Computed values

compound	space group	case	method	remark	result	observed
2H-copper aluminum dioxide	-	ε_biax = -3.6% in the (0001) plane	PET-OMat-S (machine-learned potential)	without LO-TO splitting	highest zone-center phonon 848 cm-1	unstrained CuAlO2 (delafossite, R-3m): highest zone-centre phonon = 767 cm⁻¹ (powder, Raman spectroscopy)
tetragonal PtNi3AuZn3	P-4m2	-	PET-OMat-S (machine-learned potential)	-	shear modulus (Hill average) 48.13 GPa; Young's modulus (Hill average) 130.9 GPa; elastic constant C11 196.8 GPa; elastic constant C12 137.9 GPa; elastic constant C13 137.0 GPa; elastic constant C33 190.4 GPa	-
tetragonal ordered Ba0.5Sr0.5HfO3	P4/mmm	+3% equibiaxial strain in (110), other strain components zero	HSE06@PBE	-	calculated band gap 5.16 eV	-
CuPt-ordered Ga2PAs	R3m	-	PBE	-	calculated band gap 0.72 eV	Ga2PAs (alloy, F-43m): band gap = 2.0 eV (300 K)